DFT results

## ordered Hf0.5Zr0.5O2 (P-4m2), at 5 GPa
vdW-DF3-opt2 results
calculated energy band gap: 4.24 eV

## Mg6TeS5 (Cm)
rVV10 results
calculated energy band gap: 2.16 eV

## In7P3As3Sb (R3m)
HSE06 results
calculated energy band gap: 0.00 eV

## ordered Mg0.75Hg0.25O (P3m1)
PBEsol+U results
calculated energy band gap: 0.22 eV

## Cu3Ir4Ge2 (P-3m1)
r2SCAN+SOC results
calculated energy band gap: 0.00 eV

## Sr3Bi2Se6 (R-3m)
DD-r2SCANH results
calculated energy band gap: 1.49 eV

## Sr3PbO4 (Amm2), ε_biax = +1.5% in the (100) plane
HISS results
calculated energy band gap: 3.13 eV

## TaNO (I41md)
B3LYP results
calculated energy band gap: 2.54 eV
experiment: TaNO (P21/c): optical gap = 2.4 eV (at an unstated temperature, by diffuse reflectance)

## YScIn2N4 (R-3m), +1.6% uniaxial strain along [0001]
r2SCAN results
calculated energy band gap: 2.23 eV

## Ca2HfZrO6 (C2/m)
HSE06 results
calculated energy band gap: 4.67 eV

## LiNbO3-type ZnTiO3 (R3c), -1.5% uniaxial strain along [0001]
r2SCAN+D3(BJ)-ATM results
calculated energy band gap: 3.28 eV
experiment: unstrained ZnTiO3 (R-3): band gap = 3.06 eV

## SrSiO3 (R3m), in the SrCO3 lattice
HSE06 results
calculated energy band gap: 3.89 eV

## Ga4AlP4As (Imm2), ε_biax = -0.8% in the (010) plane
WC results
calculated energy band gap: 1.32 eV

## AlB2-type ScZn2, ε_biax = -3% in the (0001) plane
r2SCAN results
calculated energy band gap: 0.00 eV

## Ti2PdCu (P4/mmm)
HSE06 results
calculated energy band gap: 0.00 eV

## GaGeTe (C2/m)
HSE06 results
calculated energy band gap: 0.89 eV

## SnCd3Se2Te2 (R3m), in the SnGe3Se2Te2 lattice
N12 results
calculated energy band gap: 0.00 eV

## Mg6AuGa (I4/mmm)
PBEsol results
calculated energy band gap: 0.00 eV

## MgSn4Se5 (R-3m), ε_biax = +0.5% in the (0001) plane
HSE06 results
calculated energy band gap: 0.00 eV

## CaMg2N2 (P-3m1), uniaxial [0001] strain of -1.5%
MN15-L results
calculated energy band gap: 2.61 eV
experiment: unstrained CaMg2N2 (P-3m1): band gap = 3.25 eV (powder, optical reflectance)

## ZnPt5P (P4/mmm)
HSE06 results
calculated energy band gap: 0.00 eV

## LaScPt2Zn (I-4m2)
HSE06 results
calculated energy band gap: 0.00 eV

## Cu2GaBS4 (I-4), uniaxial [100] strain of +4.5%
TASK results
calculated energy band gap: 2.48 eV

## scheelite-type BaWO4 (I41/a)
PBEsol results
calculated energy band gap: 4.70 eV